With DFT-PBEsol, we obtain for Ge2Si5C in P3m1 an a of 3.712 angstrom and a cell parameter along the c axis of 12.31 angstrom.
Calculations on chlorine at the sulfur position (site 1 of 3) in CuY3SiS7 in P6_3 (1/28 substitution) with DFT-r2SCAN yield an a of 9.980 angstrom, a cell parameter along the c axis of 5.622 angstrom, an average distance from the dopant atom to the nearest neighboring atom of 2.141 angstrom and a ΔV/V (per-atom volumes) of 0.449 %.
With DFT-r2SCAN, we obtain for In5GaAs2Sb4 in C2 an a of 14.19 angstrom, a lattice parameter b of 6.323 angstrom, a cell parameter along the c axis of 8.955 angstrom, a crystal density of 5.578 g/cm^3, a mean nearest-neighbour distance of 2.657 angstrom and a cell angle beta (conventional cell) of 108.4 deg.
With DFT-r2SCAN, we obtain for Hf substituting for La in La2Pt3Ga4Al in P-4m2 (1 in 8) an a of 4.218 angstrom, a cell parameter along the c axis of 10.85 angstrom, an average distance from the dopant site to its 16 nearest neighbors of 3.286 angstrom and a ΔV/V (per-atom volumes) of -1.877 %.
Calculations on Fe2Zr3Si4 in C2/m with DFT-r2SCAN yield an a of 9.873 angstrom, a lattice parameter b of 3.913 angstrom, a cell parameter along the c axis of 7.528 angstrom, a crystal density of 5.992 g/cm^3, a mean nearest-neighbour distance of 2.413 angstrom and a cell angle beta (conventional cell) of 108.5 deg.
With HSE06+D3, we obtain for CaOCl in C2/m an a of 6.234 angstrom, a lattice parameter b of 4.367 angstrom, a cell parameter along the c axis of 8.781 angstrom, a crystal density of 2.549 g/cm^3, a mean nearest-neighbour distance of 2.194 angstrom and a cell angle beta (conventional cell) of 94.00 deg.
Calculations on carbon at the oxygen position (site 1 of 3) in tantalum pentoxide in Cmmm (1/20 substitution) with DFT-r2SCAN yield an a of 3.842 angstrom, a lattice parameter b of 13.03 angstrom, a cell parameter along the c axis of 3.868 angstrom, an average distance from the dopant site to its 2 nearest neighbors of 2.090 angstrom and a ΔV/V (per-atom volumes) of 0.186 %.
Calculations on a substitutional scandium dopant in gray antimony (Sb) (x_Sc = 3.12%) with DFT-r2SCAN yield an a of 4.326 angstrom, a cell parameter along the c axis of 11.52 angstrom, an average distance from the dopant site to its 6 nearest neighbors of 3.054 angstrom and a ΔV/V (per-atom volumes) of -1.550 %.
Calculations on Zr3FeAl3Si2 in P31m with DFT-r2SCAN yield an a of 6.597 angstrom and a cell parameter along the c axis of 3.930 angstrom.
Calculations on a (100) slab of TbIr2Ge2 (terbium iridium germanide) (ca. 8 Å thick) with DFT-PBEsol yield an a of 4.171 angstrom, a lattice parameter b of 10.06 angstrom, a mean nearest-neighbour distance of 2.545 angstrom and a thickness excluding van der Waals radii of 6.683 angstrom.
Calculations on a substitutional calcium dopant in α-tin in Fd-3m (1/32 substitution) with DFT-r2SCAN yield an a of 6.611 angstrom, an average distance from the dopant site to its 4 nearest neighbors of 3.051 angstrom and a ΔV/V (per-atom volumes) of 1.997 %.
With DFT-PBEsol, we obtain for a (001) film of Mg6Pt5Ag (about 14 Å thick ({101} on the underlying tetragonal axes)) an a of 4.650 angstrom, a lattice parameter b of 5.901 angstrom, a mean nearest-neighbour distance of 2.693 angstrom and a thickness excluding van der Waals radii of 11.75 angstrom.
With DFT-r2SCAN, we obtain for gold at the platinum position (site 2 of 3) in intermetallic V4MoPt5 in P4/mmm (x_Au = 10%) an a of 2.691 angstrom, a cell parameter along the c axis of 19.79 angstrom, an average distance from the dopant site to its 12 nearest neighbors of 2.777 angstrom and a ΔV/V (per-atom volumes) of 0.746 %.
With DFT-r2SCAN, we obtain for MoCrC (molybdenum chromium carbide) in P3m1 an a of 2.941 angstrom and a cell parameter along the c axis of 4.449 angstrom.
With DFT-r2SCAN, we obtain for titanium at the nickel position in B2 nickel monoaluminide (1/16 substitution) an a of 2.887 angstrom, an average distance from the dopant site to its 8 nearest neighbors of 2.607 angstrom and a ΔV/V (per-atom volumes) of 2.698 %.
With DFT-r2SCAN, we obtain for Ga3AlP3As in Pmm2 an a of 3.896 angstrom, a lattice parameter b of 3.898 angstrom and a cell parameter along the c axis of 11.02 angstrom.
With DFT-r2SCAN, we obtain for Mo substituting for Ir in NbIr3 in Pm-3m (1 in 24) an a of 3.905 angstrom, an average distance from the dopant site to its 12 nearest neighbors of 2.766 angstrom and a ΔV/V (per-atom volumes) of 0.404 %.
Calculations on niobium at the tin position (site 2 of 2) in TaSn4Se10 (tantalum tin selenide) in P-3m1 (1/12 substitution) with r2SCAN+D3(BJ) yield an a of 3.760 angstrom, a cell parameter along the c axis of 31.08 angstrom, an average distance from the dopant site to its 6 nearest neighbors of 2.601 angstrom and a ΔV/V (per-atom volumes) of -0.301 %.
Calculations on vanadium at the tantalum position in sodium tetrathiotantalate in I-42m (1/5 substitution) with DFT-HSE06 yield an a of 6.179 angstrom, a cell parameter along the c axis of 11.79 angstrom, an average distance from the dopant site to its 4 nearest neighbors of 2.140 angstrom and a ΔV/V (per-atom volumes) of -1.095 %.
Calculations on intermetallic ZrPtPd2 in Cmcm with DFT-r2SCAN yield an a of 5.641 angstrom, a lattice parameter b of 9.841 angstrom, a cell parameter along the c axis of 4.655 angstrom, a crystal density of 12.83 g/cm^3, a mean nearest-neighbour distance of 2.798 angstrom and a separation of the closest pair of atoms of 2.789 angstrom.
With DFT-PBEsol, we obtain for Fe4Ir in I4/m an a of 6.447 angstrom, a cell parameter along the c axis of 2.835 angstrom, a crystal density of 11.71 g/cm^3, a mean nearest-neighbour distance of 2.459 angstrom and a separation of the closest pair of atoms of 2.440 angstrom.
Experimentally, Cs3NbO8 (I-42m) has a = 7.395 Å (powder X-ray diffraction). With DFT-r2SCAN, we obtain for Cs3NbO8 in I-42m an a of 7.438 angstrom and a cell parameter along the c axis of 8.280 angstrom.
With DFT-HSE06, we obtain for nitrogen at the oxygen position (site 1 of 3) in strontium aluminate in Ama2 (x_N = 3.12%) an a of 8.506 angstrom, a lattice parameter b of 8.876 angstrom, a cell parameter along the c axis of 5.161 angstrom, an average distance from the dopant site to its 2 nearest neighbors of 1.839 angstrom and a ΔV/V (per-atom volumes) of 0.667 %.
Calculations on Y substituting for V in V in Im-3m (1 in 32) with DFT-r2SCAN yield an a of 3.014 angstrom, an average distance from the dopant site to its 8 nearest neighbors of 2.765 angstrom and a ΔV/V (per-atom volumes) of 2.851 %.